Simulation summary

r2SCAN+rVV10 run on euclase (BeAlSiO4(OH)) finished: static dielectric constant = 6.5 [experiment: static permittivity 6.64 (a mean over directions, by parallel-plate capacitance, on a single crystal)]
PBE run on B20 PtAl (space group P213) finished: formation energy = -1.04 eV per atom [experiment: formation enthalpy -47.95 kcal/mol (298 K)]
B3LYP run on BiTeCl (space group P63mc) finished: calculated band gap = 2.44 eV [experiment: band gap 0.7 eV (polar hexagonal layered, optical spectroscopy)]
r2SCAN0 run on Li2WO3(TeO3) (space group P21/c) finished: formation energy = -1.97 eV per atom
HSE06 run on dicalcium germanide (Ca2Ge) (space group Pnma) finished: volume = 28.1 Å³ per atom [experiment: Ca2Ge (P63mc): volume 31.39 Å³/atom (diffraction)]
BLYP run on Ga2Sn2S5 (space group Pna2_1) finished: calculated least direct gap = 2.05 eV
revPBE run on SbSeI (space group Pnma) (remark: it relaxed far from the starting structure) finished: formation energy = -0.32 eV per atom [experiment: formation enthalpy -77.31 kJ/mol (powder, 298 K, electromotive force)]
evGW0 run on Tl4Ta2S11 (space group P-1), after r2SCAN+rVV10 structural relaxation finished: calculated band gap = 2.62 eV
PBEsol run on Na2CdSnS4 (space group C2) finished: formation energy = -0.78 eV per atom
PBE0 run on NaCl-type barium monoselenide, after r2SCAN+rVV10 structural relaxation finished: calculated least direct gap = 3.72 eV [experiment: smallest direct gap 3.66 eV (NaCl structure, 2 K, at X)]
PBE run on LaPt (space group Cmcm) finished: formation energy = -1.17 eV per atom [experiment: formation enthalpy -199 kJ/mol (298 K, high temperature calorimetry)]
HSE06+D3 run on La4FeSb2S10 (space group Pbcm) finished: lattice constant a = 14.798 Å, lattice constant b = 7.482 Å, lattice constant c = 13.141 Å [experiment: a = 15.066, b = 7.59, c = 13.341 Å (293 K, diffraction, on the paper's own axes)]
r2SCAN run on rock salt yttrium(III) nitride finished: lattice constant a = 4.897 Å [experiment: a = 4.877 Å (NaCl type, 296 K)]
AM05 run on orthorhombic perovskite samarium scandium oxide finished: bulk modulus = 171 GPa
PBE+D3 run on CsCl-type ScAg finished: formation energy = -0.30 eV per atom [experiment: formation enthalpy -52.5 kJ/mol]
vdW-DF3-opt2 run on orthorhombic barium dibromide finished: volume = 33.2 Å³ per atom [experiment: volume 33.90 Å³/atom (diffraction)]
PBE0 run on LaSbS2Br2 (space group P2_1/c) finished: formation energy = -1.50 eV per atom
r2SCAN+D4 run on L12 trinickel aluminide finished: longitudinal speed of sound = 6.69 km/s, transverse speed of sound = 3.67 km/s, Debye temperature = 539 K [experiment: Debye temperature 438 K (from elastic constants, Leibfried method)]
HSE06 run on B2 TiCo (space group Pm-3m) finished: spin moment of Ti = 0.52 μB, spin moment of Co = 1.79 μB
optB88-vdW run on K2CuNbS4 (space group Fddd) finished: volume = 25.9 Å³ per atom [experiment: volume 26.50 Å³/atom (diffraction)]
PBE+D3 run on MoF5 (space group C2/m) (remark: D3 may have made this false) finished: net magnetic moment = 0.00 μB per atom
HSE06+D3 run on BaEr2ZnO5 (space group Pnma) finished: formation energy = -3.15 eV per atom
vdW-DF-cx run on Fe2MnGa (space group Fm-3m) finished: lattice constant a = 5.620 Å
BLYP run on cubic CaZrO3 (space group Pm-3m) finished: formation energy = -3.29 eV per atom [experiment: CaZrO3 (Pnma): formation enthalpy -3.6591 eV/atom (298 K)]
OFR2 run on V2GeC (space group P6_3/mmc) finished: net magnetic moment = 0.00 μB per atom
MS2 run on hcp yttrium (space group P6_3/mmc) finished: volume = 33.3 Å³ per atom [experiment: volume 33.01 Å³/atom (diffraction)]
OFR2 run on diamond cubic elemental tin finished: elastic constant C33 = 52.7 GPa, elastic constant C44 = 31.4 GPa, elastic constant C66 = 31.4 GPa [experiment: C44 36.2 GPa (inelastic neutron scattering)]
HSE06+D3 run on uraninite (uranous oxide) finished: lattice constant a = 5.419 Å [experiment: a = 5.471 Å (fluorite)]
MS2 run on tetragonal dimanganese boride (space group I4/mcm) (remark: in its own antiferromagnetic order) finished: net magnetic moment = 0.00 μB per atom
HISS run on monoclinic silver orthovanadate, structure from r2SCAN relaxation finished: calculated band gap = 2.65 eV
r2SCAN+rVV10 run on dipotassium magnesium dicarbonate (K2Mg(CO3)2) (space group R-3m) finished: cohesive energy = 5.40 eV per atom
PBE+D3 run on Ba3InS4Cl (space group I4/mcm) finished: formation energy = -1.91 eV per atom